Simulation summary

DFT-PBEsol run on CaB2S4 in Cccm finished: volume = 17.4 Å³ per atom
DFT-PBEsol run on NaAg2AlCl6 in R3 finished: volume = 21.9 Å³ per atom
DFT-PBEsol run on Cs3Cu3As2 in R-3m (remark: doubtful) finished: static dielectric constant = 13.6
DFT-HSE06 run on Fe3Si in Fm-3m, -2.4% uniaxial strain along [001] finished: volume = 12.2 Å³ per atom [measured: unstrained Fe3Si (Fm-3m): volume = 11.34 Å³/atom (diffraction)]
r2SCAN+D4 run on Ba4As2HBr in R-3m, ε_biax = +3% in the (0001) plane, all other strains zero (remark: without LO-TO splitting) finished: highest zone-center phonon frequency = 587 cm⁻¹
DFT (LDA) run on VNi2Si2 in P4/mbm (remark: doubtful: it includes the strain energy of another functional's geometry) finished: formation energy = -0.51 eV per atom
DFT-PBEsol run on Ta2V2Si4Sb3P in I4mm finished: formation energy = -0.38 eV per atom
DFT-r2SCAN run on CdZnSc4O8 in F-43m finished: mean electron effective mass = 0.42 electron masses
rev-vdW-DF2 run on Ga3AlPSb3 in R3m finished: density of states within about 0.2 eV of the Fermi level = 0.044 states/eV per atom
DFT-HSE06 run on YScGaN3 in P3m1, [1-100] axis strained uniaxially by +1.5% finished: calculated smallest direct gap = 2.876 eV
DFT-HSE06 run on Al4As3Sb in Pmm2, at 1.5 GPa finished: calculated smallest direct gap = 1.478 eV
SevenNet-0 (machine-learned potential) run on Hf2AlN in R-3m finished: shear modulus (Hill average) = 51.07 GPa, Young's modulus (Hill average) = 138.0 GPa, elastic constant C11 = 226.3 GPa, elastic constant C12 = 111.5 GPa, elastic constant C13 = 122.7 GPa, elastic constant C33 = 220.8 GPa
DFT-HSE06 run on Ag3AlGa2S6 in P31m finished: density = 5.025 g/cm³, mean distance to the nearest neighbour = 2.423 Å, lattice constant a = 6.163 Å, lattice constant c = 6.856 Å, mean distance from Al to its 6 nearest neighbours = 2.426 Å, mean distance from Ga to its 6 nearest neighbours = 2.463 Å
AM05 run on Ni4Ag in R-3m finished: formation energy = 0.17 eV per atom
DFT-r2SCAN run on HfTaNbC3 in Imm2, ε = -1.5% along [100], all other strain components zero finished: mean distance to the nearest neighbour = 2.233 Å, shortest distance from Ta to its first shell of neighbours = 2.218 Å, longest distance from Ta to its first shell of neighbours = 2.262 Å
DFT-HSE06 run on Ba3Ca in Fm-3m finished: volume = 60.5 Å³ per atom
DFT (LDA) run on Zr2S3Te in P3m1 finished: volume = 23.2 Å³ per atom
RS-DDH run on TiSn3O8 in C222 finished: calculated band gap = 4.86 eV
r2SCAN+rVV10 run on AuSnSb in F-43m (remark: doubtful) finished: density of states within about 0.4 eV of the Fermi level = 0.311 states/eV per atom
DFT-PBEsol run on ZnIn2SnO6 in R3, [0001] axis strained uniaxially by -2.4% finished: energy relative to the unstrained cell = 3.449 meV/atom, uniaxial stress, positive in tension = -3.781 GPa
PET-MAD-S 1.6 (machine-learned potential) run on GaB2NSb2 in P3m1 finished: formation energy = 0.12 eV per atom
DFT-PBEsol run on Sc3Y2GaN6 in P-6m2 (remark: doubtful) finished: mean electronic relative permittivity = 7.628, long-wavelength refractive index (mean over directions) = 2.762
DFT-HSE06 run on Pt4GaSn in P4/mmm finished: lowest optical phonon at the zone centre (negative if imaginary) = 81.04 cm⁻¹
HISS run on MgBeHg2S4 in I-42m finished: mean electron effective mass = 0.21 electron masses
r2SCAN+SOC run on Cu2In in C2/c, +1.2% biaxial strain parallel to (010) finished: volume = 14.9 Å³ per atom
DFT-PBEsol run on TaNb3Ni2 in Amm2, -2.4% biaxial strain parallel to (100) finished: volume = 15.0 Å³ per atom
AM05 run on Sc3Ag2Zn in P4/mmm finished: volume = 19.0 Å³ per atom
HSEsol run on V3Cu in Cmmm, at 10 GPa finished: volume = 11.8 Å³ per atom
DFT-r2SCAN run on Ni4SeTe3 in R3m (remark: without LO-TO splitting) finished: highest zone-center phonon frequency = 266 cm⁻¹
LC-ωPBE run on BeZnSi2P4 in I-4 finished: calculated band gap = 6.31 eV
DFT-r2SCAN run on Cs2MnCl4Br2 in I4/mmm finished: formation energy = -1.71 eV per atom
PET-MAD-S 1.6 (machine-learned potential) run on Cd3ZnS2Te2 in P3m1 finished: volume = 28.4 Å³ per atom